DFT results

Crystal  Symmetry  Case  Method  Result  measured
GaSc₂Y₂N₅  R3m  -  MACE-MPA-0 (machine-learned potential)  average volume per atom 12.4 A^3/atom  -
Zn₃Cd₃TeS₂Se₃  P31m  -  DFT-LDA  CBM effective mass 0.09 m₀  -
In₂Ge₄O₁₁  P1̄  -  r²SCAN+rVV10  CBM effective mass 0.33 m₀  -
wurtzite ZnS  P63mc  -  GGA-PBEsol  C33 151.1 GPa; C44 28.44 GPa  C33 140.8 GPa, C44 28.6 GPa
w-BN  -  under uniaxial strain of -2.4% in the [112̄0] direction, other dimensions fixed  GGA-PBE  nearest-neighbor distance averaged over all atoms 1.545 angstrom; shortest N–neighbor distance in the first coordination shell 1.545 angstrom; maximum first-shell bond length around nitrogen 1.581 angstrom  -
Ta2O5  Pmmn  +2.4% biaxial strain in the (001) plane  GGA-PBEsol  elastic strain energy 26.32 meV atom⁻¹; avg. in-plane stress (+ = tension) 12.38 GPa  -
HfZrSi2O8  I-4m2  -  GGA-PBE  density 5.625 g cm⁻³; nearest-neighbor distance averaged over all atoms 1.730 angstrom; unit-cell parameter a 6.666 angstrom; unit-cell edge length c 6.030 angstrom; average Zr-site bond length (8 nearest neighbors) 2.213 angstrom  -
Ag₂SeBr₆  Fm3̄m  -  SCAN  calculated direct band gap 1.407 eV  -